Calculated properties

- CsCl-type FeAl: PBE formation energy from the elements -0.34 eV atom⁻¹ [experimental value: formation enthalpy = -51.04 kJ/mol (298 K)]
- I-Cu₂WS₄ in I4̄2m: r2SCAN+rVV10 computed bandgap 1.60 eV [experimental value: band gap = 2.1 eV (powder, diffuse reflectance)]
- GaAlNAs in P3m1, (11-20) surface, 5.3 Å film: PET-MAD-S 1.6 (machine-learned potential) E_surf 0.45 J/m²
- CsCl-type GdCd in Pm-3m, (110) surface, 21.0 Å film: r²SCAN vacuum work function 3.50 eV
- HfZrTiN₃ in P3m1, bismuth at the titanium position, sublattice concentration 1/4: PBEsol electronic DOS in a window of about ±0.4 eV centered on the Fermi energy 0.354 states/eV per atom
- AlInP2 in Cm: PBE mean atomic volume 23.4 Å³ per atom
- TaW₂MoS₈ in Pmm2, chlorine at the sulfur position (next to 2 Ta and 1 W), sublattice concentration 1/16: PBE electronic DOS in a window of about ±0.4 eV centered on the Fermi energy 0.129 states/eV per atom
- alpha-Ga₂O₃ in R3̄c, (0001) surface, 4.5-Å-thick slab: LDA electron affinity χ 4.35 eV [experimental value: Ga2O3 (C2/m): electron affinity = 4 eV (approximate)]
- Ge₂Si₃C₃Sn₂ in P3m1, neutral silicon-on-germanium antisite (3-fold site), simulation box of 30 atoms: PBEsol electronic DOS in a window of about ±0.4 eV centered on the Fermi energy 0.092 states/eV per atom
- LiAsSe2 in C2/m: PET-MAD-S 1.6 (machine-learned potential) mean atomic volume 22.4 Å³ per atom [experimental value: LiAsSe2 (Cc): volume = 21.74 Å³/atom (100 K, diffraction)]
- Al₂AsSb in P1, neutral antimony-site vacancy (site 3 of 3), simulation box of 24 atoms: PBE computed E_gap (HOMO-LUMO) 0.000 eV
- GeSe₂ in I4̄2d: HSE06@PBE computed max. energy gap near EF 2.447 eV, computed E_gap (HOMO-LUMO) 2.447 eV [experimental value: GeSe2 (amorphous): optical gap = 2.1 eV (298 K)]
- Nb₂WMo₂ in I4/mmm: PBE mean atomic volume 16.7 Å³ per atom
- theta-Al2Cu in I4/mcm, (101) surface, 3.7 Å film: optB88-vdW electronic DOS in a window of about ±0.2 eV centered on the Fermi energy 0.503 states/eV per atom
- In₄GaBAl₂Sb₈ in Cm: PBEsol computed bandgap 0.00 eV
- Re₃Al in Cmcm, gallium at the aluminum position, sublattice concentration 1/6: LAK electronic DOS in a window of about ±0.4 eV centered on the Fermi energy 0.586 states/eV per atom
- WGeSi in I4mm: PBEsol mean atomic volume 14.2 Å³ per atom
- AlRu, (110) film, about 8 Å thick, with Ga for the outermost Al: PBEsol vacuum work function 4.73 eV
- Mo in Im-3m, (001) surface, 9.4 Å film: PW91 electronic DOS in a window of about ±0.2 eV centered on the Fermi energy 0.941 states/eV per atom
- InGa5AsP2Sb3 in Cm: PBE average distance between As and its 4 nearest neighbours 2.565 Å, average distance between P and its 4 nearest neighbours 2.499 Å
- ZrSiC₂ in Pmc2₁: PET-MAD-S 1.6 (machine-learned potential) (remark: without LO-TO splitting) ω_max(Γ) 833 cm-1
- MnFe5 in P2/m, (100) surface, 7.2 Å film: r²SCAN (remark: doubtful: it includes the strain energy of another functional's geometry) E_surf 2.94 J/m²
- MnS, (001) film, about 12 Å thick, with Fe for the outermost Mn: PBEsol electronic DOS in a window of about ±0.2 eV centered on the Fermi energy 0.933 states/eV per atom, electron spin polarization in an energy window around EF -52.31 %, maximum local spin moment 3.695 μ_B
- In₂CN in R3̄m, (112̄0) surface, 10.0-Å-thick slab: PET-OMAD-S (machine-learned potential) E_surf 1.34 J/m²
- CuSnO2, sheet: PBE+D3(BJ) (remark: doubtful) ionization potential (IP) 4.69 eV
- WMoSe4, sheet: r2SCAN+rVV10 ionization potential (IP) 5.47 eV
- hexagonal CsMgCl₃, (112̄0) surface, 7.4-Å-thick slab: HSE06@PBE ionization potential (IP) 7.80 eV
- FeCoNi₂B₄ in Pm, neutral nickel-on-boron antisite (site 3 of 4), pure-element reservoirs, 32-atom supercell: LDA E_form 2.79 eV
- cubic K₂SiF₆ in Fm3̄m: LDA mean atomic volume 13.2 Å³ per atom [experimental value: volume = 14.99 Å³/atom (diffraction)]
- CoNiSi₄ in R3̄m, aluminum at the silicon position (next to 4 Ni), 4.17% Al-doped: r²SCAN electronic DOS in a window of about ±0.4 eV centered on the Fermi energy 0.207 states/eV per atom
- Li₃BS₃ in Pnma, neutral sulfur-site vacancy (site 1 of 2), simulation box of 28 atoms: PBE0 computed max. energy gap near EF 3.387 eV, computed E_gap (HOMO-LUMO) 3.387 eV
- ZnWO4 in P2/c: PBEsol length of lattice vector a 4.665 Å, lattice parameter b 5.715 Å, c 4.908 Å [experimental value: a = 4.68, b = 5.712, c = 4.933 Å (wolframite, powder x-ray diffraction, on the paper's own axes)]